Simulation summary

Crystal & Space group & expt. & Method & Result \\
\hline
U3O8 & Cmmm & U3O8 (C222): volume 15.08 Å³/atom (diffraction) & r²SCAN+U & volume 15.4 Å³ per atom \\
LiAuSe & Cmme & - & HSE06 with spin-orbit coupling & difference between the direct and fundamental band gaps (HSE06+SOC) 0.20 eV; decrease in the HSE06 bandgap on including SOC 0.12 eV \\